Calculated properties

SbTiNbO6 (P-1)
functional: GLLB-SC
directionally averaged hole effective mass (harmonic mean): 1.328 m0

CsPbIBr2 (P4/mmm)
functional: SevenNet-l3i5 (machine-learned potential)
frequency of the lowest Γ-point optical mode (negative values denote imaginary frequencies): 13.81 cm^-1

Fe6GaIn (P4/mmm), at 10 GPa
functional: PBEsol
total magnetic moment per atom: 1.71 μB/atom

zeta-Fe2N-type W2C
functional: PBE
average DOS within approximately ±0.4 eV of the Fermi level: 0.477 states/eV per atom

GaAlN2 (P3m1), +1.6% biaxial strain in the (0001) plane, other dimensions held
functional: PBEsol
directionally averaged hole effective mass (harmonic mean): 0.681 m0
elastic strain energy: 8.124 meV atom⁻¹
direction-averaged in-plane stress σip (positive for tension): 7.382 GPa

ruthenium cobalt silicide (RuCo3Si8) (C2/m), P = 20 GPa
functional: PBE
longest Ru–neighbour distance in the first coordination sphere: 2.399 Å
volume strain εV: -8.761 %

VCl2Br2 (Cm), P = 3 GPa
functional: LDA
average DOS within approximately ±0.2 eV of the Fermi level: 0.500 states/eV per atom
electron spin polarization in an energy window around EF: 99.85 %
maximum local spin moment: 1.168 μB

TiSiC2 (P3m1), +0.75% biaxial strain in the (0001) plane
functional: RPBE
directionally averaged hole effective mass (harmonic mean): 0.325 m0

cobalt boride (Co4B3) (C2/c), P = 10 GPa
functional: rev-vdW-DF2
total magnetic moment per atom: 0.03 μB/atom

Ni, without spin polarization
functional: LDA
remark: doubtful: it includes the strain energy of another functional's geometry
energy with respect to the ferromagnetically initialized state: 37.13 meV per Ni atom

gamma-CuTi-type ZrAg
functional: WC
average DOS within approximately ±0.2 eV of the Fermi level: 0.578 states/eV per atom
⟨vF⟩: 4.839 10⁵ m/s

InGaAsSb (R3m)
functional: PET-OMat-S (machine-learned potential)
remark: without LO-TO splitting
ω_max(Γ): 228 cm^-1

Ta2Se3S, sheet
functional: PBEsol
ΔHf: -0.86 eV per atom

orthorhombic ZnSiN2, (001) in-plane biaxial strain of +0.5%
functional: TPSS
me*: 0.34 m0

indium phosphide (InP), +2.4% strain along the [001] axis, no transverse cell relaxation
functional: Vashishta (force field)
remark: without LO-TO splitting
ω_max(Γ): 302 cm^-1
measured: unstrained InP (zincblende, F-43m): highest zone-centre phonon = 308.2 cm⁻¹ (4.2 K, quoted from earlier work)

rhombohedral BaTiO3 (R3m), +0.8% biaxial strain in the (0001) plane
functional: rigid-ion Morse (force field)
remark: doubtful
cell volume per atom: 13.0 Å3/atom
measured: unstrained BaTiO3 (R3m): volume = 12.83 Å³/atom (diffraction)

Li3Ge (Fm-3m), on the lattice of Li3Pb
functional: PBEsol
remark: doubtful
Hill-averaged Poisson ratio: 0.127

SnSe, sheet
functional: PBEsol
remark: doubtful: the cell may not be fully relaxed
average in-plane Young's modulus Y2D: 44.64 N/m

ordered TlCl0.5I0.5 (Amm2), -2.4% biaxial strain in (001), no Poisson relaxation
functional: optB88-vdW
calculated direct band gap: 1.537 eV

ordered Ge0.75Si0.25 (R-3m), applied [11-20]–[1-100] shear of +4.5%
functional: Tersoff (force field)
elastic strain energy: 8.304 meV atom⁻¹
shear stress σs: 2.677 GPa

ordered Pb2Si0.5Ge2.5 (Imm2)
functional: r²SCAN
average DOS within approximately ±0.2 eV of the Fermi level: 0.137 states/eV per atom

barium tin zirconium oxide (BaSnZr2O6) (Pmm2), (010) in-plane biaxial strain of -3.6%
functional: HSE06@PBE
calculated E_gap: 4.03 eV

wurtzite MgTe, (0001) in-plane biaxial strain of -2.4%
functional: SevenNet-0+D3(BJ) (machine-learned potential)
elastic strain energy: 7.175 meV atom⁻¹
direction-averaged in-plane stress σip (positive for tension): -1.574 GPa

SnGe2S3 (I4/mmm)
functional: SevenNet-0 (machine-learned potential)
remark: without LO-TO splitting
ω_max(Γ): 189 cm^-1